Relaxed structures from a DFT study of Rh on B's site in BN (F-43m)

They can include metastable forms and reference structures, such as a clean host or a free molecule. Learned potentials proposed many of the starting structures, and made any amorphous part.

A periodic cell (B139N140Rh, charge -1, atomic moments summing to 2.5 μB), relaxed in r2SCAN with forces of up to 0.13 eV/Å left:
280
Lattice="0 -10.829 -7.2194 10.829 7.2194 0 7.2194 0 10.829" pbc="T T T"
N 2.758 -8.074 -6.31
N 1.105 -9.724 -6.115
N 9.723 -4.714 -6.115
B 3.626 -9.015 -5.401
B 1.819 -7.203 -5.405
B 5.416 -7.221 -5.409
B 7.204 -5.426 -5.402
B 8.986 -3.643 -5.377
B 10.863 -1.765 -5.377
N 2.755 -9.92 -4.462
N 0.909 -8.071 -4.465
N 4.522 -8.118 -4.501
N 2.718 -6.307 -4.509
N 6.31 -6.324 -4.502
N 4.52 -4.512 -4.515
N 8.075 -4.519 -4.464
N 6.319 -2.707 -4.515
N 9.928 -2.708 -4.506
B 1.814 -9.01 -3.594
B 3.614 -7.215 -3.606
B 7.216 -7.225 -3.601
B 1.81 -5.413 -3.611
B 5.414 -5.415 -3.606
B 9.011 -5.427 -3.591
B 3.619 -3.613 -3.616
B 7.204 -3.613 -3.594
B 10.826 -3.609 -3.612
B 9.027 -1.806 -3.612
B 10.833 0.021 -3.593
N 2.711 -8.111 -2.698
N 6.317 -8.124 -2.7
N 4.513 -6.315 -2.706
N 8.116 -6.325 -2.694
N 2.718 -4.519 -2.715
N 6.308 -4.511 -2.697
N 9.921 -4.515 -2.702
N 4.526 -2.714 -2.716
N 8.119 -2.705 -2.703
N 11.728 -2.702 -2.707
N 6.32 -0.904 -2.711
N 9.924 -0.896 -2.704
N 8.121 0.901 -2.709
N 11.732 0.919 -2.695
B 3.608 -9.019 -1.804
B 5.414 -7.215 -1.806
B 3.614 -5.416 -1.806
B 7.216 -5.412 -1.804
B 10.826 -5.417 -1.803
B 1.818 -3.625 -1.817
B 5.416 -3.613 -1.802
B 9.022 -3.609 -1.805
B 12.627 -3.607 -1.811
B 3.629 -1.818 -1.817
B 7.221 -1.804 -1.805
B 10.826 -1.8 -1.807
B 5.416 -0.003 -1.807
B 9.022 0.001 -1.804
B 12.632 0.01 -1.801
B 7.219 1.802 -1.805
B 10.828 1.814 -1.801
N 1.105 -1.107 -1.105
N 4.505 -8.111 -0.91
N 8.122 -8.124 -0.9
N 2.704 -6.309 -0.902
N 6.318 -6.307 -0.912
N 9.925 -6.32 -0.899
N 4.522 -4.521 -0.901
N 8.122 -4.51 -0.901
N 11.728 -4.512 -0.904
N 2.756 -2.754 -0.91
N 6.319 -2.707 -0.901
N 9.925 -2.705 -0.903
N 13.52 -2.703 -0.916
N 4.518 -0.907 -0.905
N 8.12 -0.901 -0.9
N 11.725 -0.896 -0.904
N 6.316 0.899 -0.902
N 9.922 0.906 -0.901
N 8.116 2.702 -0.903
N 11.732 2.71 -0.902
N 9.927 4.505 -0.9
B 5.403 -9.011 -0.016
B 3.603 -7.21 -0.004
B 7.216 -7.203 -0.016
B 5.418 -5.413 -0.004
B 9.025 -5.414 0.001
B 12.631 -5.415 0
B 3.626 -3.625 -0.004
B 7.22 -3.609 0
B 10.828 -3.608 -0.003
B 14.418 -3.604 -0.02
B 1.843 -1.843 -0.034
B 5.415 -1.807 0.001
B 9.023 -1.804 0
B 12.625 -1.799 -0.008
Rh -0.001 0 0
B 3.608 -0.003 0
B 7.217 -0.001 0.001
B 10.824 0.005 -0.001
B 5.408 1.798 0.002
B 9.019 1.805 0.002
B 12.631 1.811 0
B 7.2 3.589 0.006
B 10.826 3.613 0.002
B 8.984 5.375 0.034
N 6.309 -8.073 0.855
N 4.504 -6.303 0.896
N 8.124 -6.313 0.899
N 11.73 -6.318 0.901
N 2.705 -4.51 0.903
N 6.319 -4.51 0.902
N 9.928 -4.51 0.9
N 13.531 -4.512 0.897
N 4.516 -2.71 0.904
N 8.122 -2.707 0.903
N 11.728 -2.704 0.898
N 15.291 -2.698 0.852
N 2.714 -0.901 0.901
N 6.317 -0.904 0.905
N 9.924 -0.901 0.902
N 13.521 -0.891 0.893
N 4.513 0.899 0.908
N 8.118 0.9 0.906
N 11.724 0.908 0.901
N 6.303 2.691 0.906
N 9.919 2.704 0.907
N 8.072 4.462 0.911
N 11.725 4.507 0.901
B 7.185 -8.986 1.766
B 5.402 -7.2 1.792
B 9.022 -7.222 1.808
B 7.22 -5.414 1.803
B 10.83 -5.414 1.803
B 5.415 -3.608 1.805
B 9.025 -3.61 1.804
B 12.634 -3.607 1.8
B 16.204 -3.575 1.764
B 3.607 -1.802 1.803
B 7.219 -1.806 1.806
B 10.828 -1.803 1.802
B 14.42 -1.79 1.789
B 1.842 0.034 1.845
B 5.412 -0.003 1.809
B 9.022 -0.001 1.806
B 12.625 0.009 1.801
B 7.212 1.797 1.81
B 10.823 1.807 1.807
B 14.43 1.813 1.803
B 9.009 3.591 1.82
B 12.626 3.614 1.803
B 10.792 5.376 1.845
N 6.113 -9.724 2.503
N 8.12 -8.116 2.709
N 6.314 -6.311 2.702
N 9.933 -6.314 2.704
N 4.509 -4.508 2.706
N 8.124 -4.512 2.705
N 11.735 -4.51 2.703
N 15.334 -4.509 2.708
N 6.319 -2.709 2.708
N 9.928 -2.707 2.705
N 13.533 -2.702 2.699
N 4.516 -0.905 2.713
N 8.122 -0.905 2.708
N 11.729 -0.899 2.704
N 15.292 -0.851 2.696
N 6.315 0.897 2.714
N 9.923 0.9 2.71
N 13.52 0.919 2.705
N 8.112 2.692 2.719
N 11.724 2.708 2.711
N 13.532 4.514 2.707
N 11.726 6.32 2.716
N 9.916 4.463 2.758
B 9.064 -8.987 3.644
B 7.22 -7.221 3.606
B 10.85 -7.202 3.614
B 5.412 -5.413 3.606
B 9.029 -5.417 3.606
B 12.643 -5.41 3.608
B 7.221 -3.612 3.608
B 10.834 -3.611 3.604
B 14.442 -3.607 3.606
B 5.415 -1.806 3.611
B 9.026 -1.807 3.609
B 12.636 -1.802 3.603
B 16.205 -1.764 3.572
B 3.627 0.004 3.631
B 7.218 -0.005 3.614
B 10.829 0 3.609
B 14.421 0.022 3.6
B 5.419 1.803 3.619
B 9.02 1.796 3.619
B 12.626 1.812 3.608
B 10.82 3.592 3.631
B 14.434 3.613 3.608
B 12.628 5.418 3.61
N 8.127 -6.316 4.509
N 11.748 -6.305 4.512
N 6.317 -4.513 4.508
N 9.933 -4.514 4.506
N 13.539 -4.511 4.513
N 4.511 -2.708 4.51
N 8.125 -2.711 4.509
N 11.737 -2.708 4.504
N 15.336 -2.709 4.506
N 6.319 -0.906 4.515
N 9.93 -0.906 4.509
N 13.537 -0.898 4.504
N 17.149 -0.894 4.507
N 4.524 0.903 4.528
N 8.12 0.895 4.517
N 11.731 0.902 4.512
N 15.338 0.91 4.51
N 9.924 2.691 4.528
N 13.533 2.71 4.513
N 11.73 4.509 4.519
N 13.537 6.316 4.516
B 7.222 -5.421 5.407
B 10.839 -5.411 5.413
B 5.415 -3.61 5.412
B 9.03 -3.617 5.406
B 12.64 -3.609 5.411
B 7.222 -1.81 5.414
B 10.838 -1.809 5.405
B 14.444 -1.807 5.406
B 5.419 -0.001 5.423
B 9.027 -0.006 5.417
B 12.641 -0.001 5.406
B 16.247 0 5.408
B 7.22 1.802 5.421
B 10.828 1.796 5.422
B 14.44 1.808 5.413
B 9.022 3.601 5.423
B 12.633 3.61 5.417
B 14.438 5.414 5.415
N 8.126 -4.526 6.301
N 6.317 -2.713 6.311
N 9.938 -2.717 6.301
N 8.127 -0.91 6.313
N 11.747 -0.905 6.3
N 15.343 -0.902 6.313
N 6.317 0.903 6.319
N 9.931 0.895 6.317
N 13.539 0.903 6.314
N 17.145 0.907 6.317
N 11.732 2.704 6.319
N 15.341 2.71 6.316
N 13.536 4.512 6.319
N 15.338 6.315 6.314
B 7.225 -3.63 7.199
B 9.04 -1.82 7.2
B 12.643 -1.807 7.211
B 7.222 -0.003 7.223
B 10.851 -0.009 7.201
B 14.442 -0.001 7.215
B 9.022 1.797 7.224
B 12.637 1.804 7.22
B 16.243 1.805 7.218
B 10.827 3.605 7.222
B 14.441 3.612 7.221
B 16.247 5.417 7.22
N 8.131 -2.757 8.071
N 6.32 -0.901 8.114
N 9.977 -0.914 8.072
N 8.12 0.896 8.117
N 11.738 0.901 8.118
N 9.926 2.703 8.124
N 13.539 2.707 8.121
N 17.144 2.705 8.118
N 15.342 4.513 8.123
B 7.254 -1.845 8.985
B 9.065 -0.038 8.986
B 10.829 1.799 9.028
B 12.635 3.609 9.023
B 16.246 3.611 9.027
B 14.44 5.418 9.026
N 9.935 0.897 9.93
N 11.736 2.708 9.925
N 13.534 4.509 9.924

A periodic cell (B139N140Rh, charge +1, atomic moments summing to 0.8 μB), relaxed in r2SCAN:
280
Lattice="0 -10.829 -7.2194 10.829 7.2194 0 7.2194 0 10.829" pbc="T T T"
N 2.735 -8.097 -6.313
N 1.038 -9.792 -6.176
N 9.792 -4.648 -6.177
B 3.627 -9.021 -5.406
B 1.811 -7.204 -5.409
B 5.416 -7.221 -5.414
B 7.203 -5.421 -5.407
B 8.979 -3.608 -5.373
B 10.827 -1.759 -5.373
N 2.734 -9.924 -4.486
N 0.905 -8.095 -4.488
N 4.519 -8.122 -4.508
N 2.712 -6.314 -4.513
N 6.314 -6.321 -4.509
N 4.517 -4.513 -4.516
N 8.097 -4.517 -4.488
N 6.316 -2.705 -4.513
N 9.925 -2.706 -4.511
B 1.81 -9.017 -3.596
B 3.612 -7.219 -3.61
B 7.219 -7.223 -3.606
B 1.808 -5.417 -3.613
B 5.414 -5.415 -3.609
B 9.018 -5.422 -3.594
B 3.618 -3.615 -3.616
B 7.207 -3.606 -3.597
B 10.827 -3.61 -3.604
B 9.018 -1.798 -3.604
B 10.825 0.016 -3.596
N 2.708 -8.118 -2.705
N 6.319 -8.124 -2.704
N 4.514 -6.319 -2.711
N 8.121 -6.322 -2.701
N 2.717 -4.523 -2.714
N 6.315 -4.512 -2.705
N 9.925 -4.513 -2.706
N 4.525 -2.715 -2.714
N 8.12 -2.705 -2.705
N 11.728 -2.705 -2.71
N 6.318 -0.902 -2.708
N 9.923 -0.899 -2.706
N 8.12 0.903 -2.707
N 11.731 0.91 -2.702
B 3.607 -9.022 -1.807
B 5.416 -7.217 -1.81
B 3.617 -5.421 -1.807
B 7.22 -5.411 -1.805
B 10.828 -5.416 -1.802
B 1.824 -3.637 -1.814
B 5.421 -3.615 -1.804
B 9.023 -3.607 -1.802
B 12.628 -3.61 -1.808
B 3.639 -1.824 -1.813
B 7.22 -1.803 -1.802
B 10.824 -1.802 -1.804
B 5.419 -0.001 -1.806
B 9.021 0.001 -1.803
B 12.631 0.004 -1.802
B 7.218 1.802 -1.806
B 10.827 1.805 -1.803
N 1.124 -1.125 -1.058
N 4.506 -8.114 -0.911
N 8.123 -8.124 -0.899
N 2.706 -6.314 -0.904
N 6.321 -6.311 -0.912
N 9.926 -6.318 -0.901
N 4.527 -4.525 -0.904
N 8.124 -4.511 -0.903
N 11.729 -4.512 -0.903
N 2.762 -2.762 -0.907
N 6.32 -2.709 -0.902
N 9.925 -2.706 -0.903
N 13.524 -2.705 -0.913
N 4.518 -0.908 -0.904
N 8.121 -0.901 -0.901
N 11.726 -0.899 -0.905
N 6.317 0.901 -0.903
N 9.924 0.904 -0.902
N 8.119 2.705 -0.903
N 11.735 2.706 -0.903
N 9.932 4.507 -0.899
B 5.402 -9.011 -0.022
B 3.603 -7.213 -0.003
B 7.221 -7.201 -0.017
B 5.421 -5.414 -0.003
B 9.027 -5.411 0
B 12.63 -5.415 -0.001
B 3.638 -3.636 0.002
B 7.223 -3.609 0.001
B 10.827 -3.608 -0.001
B 14.416 -3.608 -0.02
B 1.881 -1.882 -0.003
B 5.422 -1.809 0.003
B 9.023 -1.804 0.001
B 12.623 -1.801 -0.005
B 3.623 -0.008 0.004
B 7.22 -0.002 0.001
B 10.824 0.001 0
B 5.415 1.8 -0.001
B 9.021 1.801 0.001
B 12.634 1.803 0.002
B 7.204 3.593 -0.002
B 10.833 3.598 0.004
B 8.976 5.367 0.007
N 6.305 -8.08 0.864
N 4.505 -6.306 0.897
N 8.124 -6.313 0.9
N 11.73 -6.317 0.902
N 2.71 -4.515 0.904
N 6.32 -4.512 0.903
N 9.927 -4.51 0.901
N 13.531 -4.511 0.899
N 4.521 -2.713 0.906
N 8.123 -2.707 0.903
N 11.728 -2.705 0.9
N 15.298 -2.694 0.863
N 2.72 -0.91 0.904
N 6.319 -0.904 0.904
N 9.925 -0.901 0.902
N 13.521 -0.893 0.895
N 4.514 0.899 0.905
N 8.121 0.901 0.903
N 11.726 0.906 0.902
N 6.311 2.699 0.903
N 9.924 2.705 0.905
N 8.095 4.485 0.907
N 11.736 4.501 0.904
B 7.191 -8.954 1.757
B 5.396 -7.191 1.796
B 9.028 -7.212 1.8
B 7.221 -5.41 1.804
B 10.83 -5.412 1.801
B 5.42 -3.611 1.809
B 9.025 -3.608 1.804
B 12.629 -3.607 1.801
B 16.173 -3.581 1.756
B 3.623 -1.813 1.813
B 7.222 -1.806 1.807
B 10.826 -1.803 1.804
B 14.409 -1.784 1.794
B 1.85 -0.002 1.849
B 5.42 -0.005 1.809
B 9.023 -0.002 1.806
B 12.623 0.008 1.804
B 7.218 1.798 1.807
B 10.826 1.803 1.808
B 14.433 1.811 1.807
B 9.017 3.591 1.814
B 12.638 3.6 1.813
B 10.829 5.37 1.849
N 6.094 -9.704 2.548
N 8.116 -8.117 2.71
N 6.313 -6.312 2.705
N 9.929 -6.315 2.705
N 4.511 -4.51 2.709
N 8.123 -4.512 2.707
N 11.732 -4.511 2.704
N 15.335 -4.505 2.709
N 6.32 -2.709 2.71
N 9.927 -2.707 2.707
N 13.532 -2.701 2.703
N 4.518 -0.906 2.713
N 8.122 -0.903 2.709
N 11.728 -0.899 2.707
N 15.286 -0.846 2.702
N 6.318 0.899 2.71
N 9.925 0.902 2.709
N 13.519 0.919 2.708
N 8.118 2.699 2.712
N 11.727 2.708 2.712
N 9.922 4.486 2.733
N 13.538 4.51 2.71
N 11.731 6.316 2.71
B 9.072 -8.978 3.617
B 7.214 -7.207 3.611
B 10.845 -7.205 3.606
B 5.411 -5.408 3.611
B 9.026 -5.412 3.606
B 12.635 -5.411 3.607
B 7.221 -3.61 3.61
B 10.83 -3.609 3.606
B 14.427 -3.602 3.61
B 5.419 -1.808 3.613
B 9.025 -1.805 3.609
B 12.629 -1.799 3.608
B 16.167 -1.727 3.604
B 3.626 -0.004 3.626
B 7.221 -0.004 3.612
B 10.827 0.001 3.611
B 14.41 0.03 3.61
B 5.42 1.802 3.614
B 9.024 1.798 3.615
B 12.626 1.812 3.614
B 10.829 3.596 3.627
B 14.44 3.609 3.614
B 12.638 5.409 3.618
N 8.123 -6.317 4.51
N 11.74 -6.311 4.511
N 6.316 -4.511 4.513
N 9.93 -4.514 4.508
N 13.537 -4.511 4.512
N 4.512 -2.708 4.514
N 8.123 -2.709 4.513
N 11.733 -2.707 4.508
N 15.33 -2.7 4.511
N 6.319 -0.905 4.516
N 9.927 -0.903 4.513
N 13.531 -0.895 4.511
N 17.139 -0.89 4.512
N 4.519 0.901 4.521
N 8.122 0.899 4.516
N 11.729 0.904 4.514
N 15.334 0.912 4.515
N 9.926 2.7 4.521
N 13.534 2.711 4.516
N 11.731 4.511 4.517
N 13.538 6.315 4.515
B 7.218 -5.416 5.41
B 10.834 -5.412 5.411
B 5.413 -3.609 5.414
B 9.027 -3.615 5.406
B 12.633 -3.607 5.412
B 7.221 -1.808 5.414
B 10.834 -1.806 5.407
B 14.428 -1.796 5.418
B 5.418 -0.003 5.418
B 9.026 -0.002 5.415
B 12.635 0.003 5.412
B 16.235 0.013 5.42
B 7.222 1.803 5.416
B 10.829 1.803 5.419
B 14.436 1.811 5.418
B 9.026 3.606 5.419
B 12.634 3.61 5.419
B 14.439 5.411 5.416
N 8.124 -4.523 6.306
N 6.317 -2.709 6.318
N 9.935 -2.715 6.306
N 8.125 -0.906 6.32
N 11.741 -0.903 6.307
N 15.338 -0.899 6.317
N 6.317 0.903 6.322
N 9.927 0.9 6.321
N 13.536 0.906 6.317
N 17.143 0.907 6.319
N 11.731 2.707 6.32
N 15.34 2.711 6.32
N 13.536 4.513 6.319
N 15.341 6.316 6.319
B 7.221 -3.631 7.2
B 9.039 -1.82 7.196
B 12.64 -1.804 7.215
B 7.221 -0.002 7.22
B 10.851 -0.003 7.201
B 14.436 0.003 7.221
B 9.029 1.806 7.221
B 12.637 1.807 7.219
B 16.239 1.806 7.22
B 10.83 3.61 7.219
B 14.437 3.61 7.219
B 16.24 5.411 7.22
N 8.135 -2.75 8.083
N 6.325 -0.895 8.136
N 9.97 -0.917 8.084
N 8.114 0.893 8.137
N 11.736 0.902 8.12
N 9.927 2.705 8.125
N 13.537 2.708 8.122
N 17.145 2.705 8.12
N 15.342 4.514 8.125
B 7.248 -1.876 8.976
B 9.096 -0.03 8.977
B 10.838 1.806 9.02
B 12.634 3.61 9.02
B 16.24 3.602 9.021
B 14.43 5.413 9.019
N 9.933 0.894 9.93
N 11.734 2.707 9.925
N 13.535 4.511 9.925
Rh 7.219 0.001 10.723

A periodic cell (B63N64Rh, charge +2), relaxed in HSE06:
128
Lattice="-7.2194 0 7.2194 0 7.2194 7.2194 -7.2194 7.2194 0" pbc="T T T"
B -1.865 1.862 0.002
B -3.612 3.61 0.004
B -5.36 5.357 0.002
Rh -7.222 7.219 0.028
B -3.621 1.812 1.812
B -5.41 3.601 1.812
B -1.815 3.618 1.812
B -3.603 5.407 1.812
B -1.87 0.007 1.864
B -0.008 1.868 1.864
B -7.216 5.352 1.864
B -5.355 7.212 1.864
N -2.71 2.708 2.706
N -4.514 4.511 2.706
N -6.322 6.319 2.706
N -8.122 8.12 2.706
B -3.614 0.007 3.612
B -5.41 1.812 3.601
B -1.815 1.813 3.618
B -7.215 3.608 3.612
B -3.612 3.61 3.609
B -0.009 3.611 3.612
B -9.03 5.411 3.627
B -5.409 5.406 3.618
B -1.814 5.407 3.6
B -7.222 7.219 3.623
B -3.61 7.212 3.611
B -5.414 9.027 3.627
N -4.514 2.708 4.509
N -6.318 4.512 4.511
N -2.71 4.511 4.509
N -8.124 6.317 4.511
N -4.515 6.315 4.51
N -9.929 8.123 4.51
N -6.319 8.122 4.511
N -8.125 9.926 4.51
B -5.364 0.009 5.358
B -3.603 1.812 5.406
B -7.214 1.858 5.357
B -9.029 3.624 5.414
B -5.41 3.618 5.407
B -1.815 3.601 5.406
B -10.817 5.412 5.414
B -7.219 5.417 5.418
B -3.621 5.406 5.406
B -0.01 5.361 5.357
B -9.024 7.222 5.418
B -5.42 7.217 5.418
B -1.861 7.21 5.358
B -7.224 9.022 5.417
B -3.626 9.027 5.414
B -5.414 10.815 5.414
N -6.32 2.709 6.315
N -8.124 4.513 6.315
N -4.515 4.512 6.313
N -9.928 6.317 6.315
N -6.319 6.317 6.315
N -2.713 6.317 6.315
N -11.731 8.121 6.315
N -8.124 8.122 6.315
N -4.516 8.121 6.315
N -9.929 9.926 6.313
N -6.32 9.925 6.315
N -8.124 11.729 6.315
B -5.358 1.863 7.206
B -7.221 3.623 7.219
B -3.612 3.609 7.209
B -9.024 5.417 7.222
B -5.42 5.417 7.217
B -1.866 5.356 7.206
B -10.817 7.22 7.219
B -7.222 7.219 7.22
B -3.626 7.218 7.219
B -9.024 9.021 7.217
B -5.42 9.021 7.222
B -7.223 10.815 7.219
N -8.122 2.709 8.118
N -9.929 4.512 8.121
N -6.319 4.513 8.12
N -11.731 6.319 8.118
N -8.124 6.317 8.12
N -4.516 6.316 8.12
N -9.928 8.122 8.12
N -6.319 8.121 8.12
N -2.713 8.12 8.118
N -11.712 9.948 8.128
N -8.125 9.925 8.12
N -4.515 9.926 8.121
N -9.951 11.709 8.128
N -6.322 11.729 8.118
N -13.383 8.276 8.269
N -8.28 13.382 8.269
B -5.415 3.627 9.029
B -7.224 5.417 9.022
B -3.63 5.412 9.029
B -9.024 7.217 9.022
B -5.42 7.221 9.022
B -10.814 9.026 9.029
B -7.22 9.021 9.021
B -9.029 10.811 9.029
N -8.125 4.512 9.925
N -9.929 6.315 9.925
N -6.319 6.317 9.924
N -11.711 8.127 9.948
N -8.125 8.122 9.924
N -4.515 8.123 9.925
N -13.534 9.949 9.948
N -9.928 9.926 9.927
N -6.319 9.926 9.924
N -11.734 11.732 9.927
N -8.129 11.708 9.948
N -9.952 13.531 9.948
B -5.415 5.412 10.815
B -7.222 7.219 10.815
B -9.029 9.026 10.815
B -10.832 10.829 10.831
N -8.124 6.317 11.725
N -9.947 8.126 11.712
N -6.32 8.121 11.726
N -11.734 9.927 11.732
N -8.129 9.944 11.712
N -13.534 11.713 11.712
N -9.929 11.731 11.732
N -11.716 13.531 11.712
N -8.262 8.257 13.393
N -13.402 13.4 13.392
N -9.948 9.945 13.533
N -11.715 11.712 13.533

A periodic cell (B63N64Rh, charge +1, net moment 1 μB), relaxed in HSE06:
128
Lattice="-7.2194 0 7.2194 0 7.2194 7.2194 -7.2194 7.2194 0" pbc="T T T"
B -3.61 3.609 0.003
B -1.847 0.002 1.844
B -3.619 1.809 1.815
B -5.41 3.6 1.815
B -1.81 3.619 1.815
B -3.6 5.409 1.815
B -5.372 7.217 1.844
N -2.709 2.708 2.711
N -4.511 4.51 2.711
N -6.318 6.317 2.706
N -8.121 8.12 2.706
B -5.413 1.806 3.616
B -1.808 1.808 3.616
B -7.218 3.614 3.607
B -3.61 3.609 3.615
B -9.025 5.413 3.618
B -5.411 5.41 3.616
B -1.806 5.412 3.616
B -10.824 7.22 3.607
B -7.219 7.219 3.615
B -3.614 7.218 3.607
B -5.413 9.025 3.618
B -7.22 10.824 3.607
N -4.513 2.706 4.516
N -6.317 4.513 4.512
N -2.706 4.512 4.516
N -8.121 6.317 4.511
N -4.513 6.317 4.512
N -9.925 8.121 4.512
N -6.317 8.121 4.511
N -8.122 9.924 4.512
B -9.034 3.627 5.412
B -5.413 3.616 5.413
B -10.812 5.404 5.412
B -7.219 5.417 5.417
B -3.616 5.412 5.413
B -9.022 7.219 5.417
B -5.417 7.218 5.417
B -10.823 9.025 5.413
B -7.22 9.021 5.417
B -3.627 9.033 5.412
B -9.026 10.822 5.413
B -5.405 10.811 5.412
N -6.324 2.712 6.319
N -8.124 4.515 6.316
N -4.513 4.513 6.316
N -9.923 6.314 6.316
N -6.318 6.317 6.317
N -2.712 6.324 6.319
N -11.727 8.114 6.319
N -8.121 8.12 6.317
N -4.515 8.123 6.316
N -9.925 9.924 6.316
N -6.315 9.922 6.316
N -8.115 11.726 6.319
B -7.224 3.621 7.224
B -3.61 3.609 7.214
B -9.023 5.416 7.225
B -5.417 5.417 7.221
B -10.818 7.214 7.224
B -7.219 7.219 7.222
B -3.621 7.224 7.224
B -9.021 9.02 7.221
B -5.416 9.022 7.225
B -12.591 9.068 7.221
B -7.215 10.817 7.224
B -9.067 12.589 7.221
B -5.346 12.564 7.217
N -8.127 2.718 8.123
N -9.925 4.513 8.126
N -6.318 4.515 8.123
N -11.721 6.311 8.123
N -8.121 6.317 8.124
N -4.515 6.317 8.123
N -9.924 8.12 8.123
N -6.318 8.12 8.124
N -2.717 8.127 8.123
N -11.712 9.945 8.124
N -8.121 9.923 8.123
N -4.513 9.925 8.126
N -9.946 11.711 8.124
N -6.312 11.72 8.123
N -13.406 8.253 8.252
N -8.252 13.404 8.253
B -5.413 3.621 9.027
B -7.221 5.417 9.028
B -3.621 5.413 9.027
B -9.021 7.217 9.028
B -5.418 7.221 9.028
B -10.818 9.025 9.027
B -7.217 9.02 9.028
B -9.025 10.817 9.027
B -7.221 1.848 9.064
B -7.218 12.59 9.064
N -8.122 4.515 9.932
N -9.923 6.316 9.932
N -6.317 6.316 9.93
N -11.715 8.123 9.94
N -8.122 8.121 9.93
N -4.515 8.122 9.932
N -13.535 9.943 9.94
N -9.928 9.927 9.922
N -6.316 9.922 9.932
N -11.73 11.73 9.922
N -8.123 11.714 9.94
N -9.943 13.534 9.94
B -5.408 5.407 10.815
B -7.219 7.219 10.832
B -9.031 9.031 10.815
B -10.829 10.828 10.827
N -8.114 6.324 11.747
N -9.958 8.13 11.702
N -6.325 8.114 11.747
N -11.733 9.924 11.725
N -8.13 9.958 11.702
N -13.528 11.699 11.702
N -9.925 11.732 11.725
N -11.7 13.527 11.702
B -9.087 7.245 12.593
B -7.246 9.088 12.592
B -14.412 12.569 12.592
B -12.571 14.412 12.593
N -8.328 8.331 13.392
N -13.329 13.326 13.392
N -9.964 9.964 13.535
N -11.694 11.693 13.535
Rh -7.219 7.219 14.35
B -9.092 9.093 14.436

A periodic cell (B63N64Rh, net moment 2 μB), relaxed in HSE06:
128
Lattice="-7.2194 0 7.2194 0 7.2194 7.2194 -7.2194 7.2194 0" pbc="T T T"
B -3.61 3.609 0.001
Rh -7.218 7.219 0.011
N -2.707 2.707 2.705
N -4.512 4.512 2.705
N -6.323 6.323 2.694
N -8.115 8.115 2.694
B -5.417 1.802 3.617
B -1.803 1.802 3.604
B -3.61 3.609 3.61
B -9.029 5.409 3.619
B -5.416 5.416 3.604
B -1.802 5.416 3.617
B -7.219 7.219 3.603
B -5.41 9.028 3.619
N -4.512 2.706 4.511
N -6.317 4.516 4.506
N -2.707 4.511 4.511
N -8.121 6.317 4.508
N -4.516 6.317 4.506
N -9.922 8.121 4.506
N -6.317 8.121 4.508
N -8.121 9.922 4.506
B -9.031 3.622 5.414
B -5.415 3.615 5.411
B -10.816 5.407 5.414
B -7.219 5.416 5.412
B -3.616 5.415 5.411
B -9.022 7.219 5.412
B -5.417 7.218 5.412
B -10.823 9.023 5.411
B -7.22 9.021 5.412
B -3.622 9.031 5.414
B -9.023 10.822 5.411
B -5.407 10.816 5.414
N -6.319 2.719 6.316
N -8.122 4.517 6.315
N -4.515 4.514 6.311
N -9.921 6.316 6.315
N -6.318 6.318 6.314
N -2.72 6.318 6.316
N -11.719 8.12 6.316
N -8.12 8.12 6.314
N -4.517 8.122 6.314
N -9.924 9.923 6.311
N -6.316 9.921 6.314
N -8.12 11.718 6.316
B -7.219 3.617 7.22
B -3.61 3.609 7.216
B -9.023 5.415 7.222
B -5.416 5.415 7.218
B -10.821 7.219 7.22
B -7.219 7.219 7.22
B -3.618 7.219 7.22
B -9.023 9.022 7.218
B -5.416 9.022 7.222
B -12.579 9.078 7.229
B -7.22 10.82 7.22
B -9.078 12.579 7.228
N -8.12 2.719 8.12
N -9.924 4.514 8.124
N -6.316 4.517 8.122
N -11.718 6.317 8.12
N -8.12 6.318 8.122
N -4.517 6.315 8.122
N -9.921 8.122 8.122
N -6.318 8.12 8.122
N -2.72 8.12 8.12
N -8.123 9.921 8.122
N -4.515 9.924 8.124
N -11.696 9.962 8.121
N -9.962 11.696 8.121
N -6.318 11.718 8.12
N -13.341 8.316 8.265
N -8.316 13.342 8.263
B -9.023 3.615 9.029
B -5.408 3.622 9.028
B -10.822 5.415 9.029
B -7.22 5.417 9.028
B -3.623 5.407 9.027
B -9.022 7.219 9.028
B -5.417 7.219 9.028
B -10.816 9.031 9.028
B -7.219 9.021 9.028
B -3.616 9.023 9.029
B -9.031 10.815 9.027
B -5.415 10.822 9.029
B -12.587 7.245 9.052
B -14.412 9.07 9.052
B -7.246 12.587 9.051
B -9.07 14.412 9.051
N -8.121 4.516 9.93
N -9.922 6.317 9.93
N -6.317 6.317 9.929
N -8.121 8.121 9.929
N -4.516 8.121 9.93
N -9.926 9.926 9.927
N -6.318 9.922 9.93
N -11.732 11.731 9.927
N -8.127 11.703 9.95
N -11.703 8.126 9.95
N -13.531 9.954 9.95
N -9.954 13.531 9.95
B -10.829 7.222 10.83
B -7.219 7.219 10.838
B -9.029 9.028 10.822
B -14.435 10.829 10.83
B -10.829 10.829 10.83
B -7.223 10.828 10.83
B -12.629 12.629 10.822
B -10.829 14.435 10.83
N -8.115 6.323 11.743
N -9.954 8.127 11.707
N -6.324 8.115 11.743
N -11.731 9.926 11.73
N -8.127 9.953 11.707
N -13.531 11.704 11.707
N -9.926 11.731 11.73
N -11.704 13.53 11.707
B -9.069 7.246 12.609
B -7.247 9.069 12.609
B -14.411 12.588 12.609
B -12.589 14.411 12.609
N -8.313 8.311 13.396
N -13.346 13.345 13.397
N -9.961 9.961 13.536
N -11.697 11.696 13.537
B -9.078 9.077 14.426
B -12.58 12.58 14.426
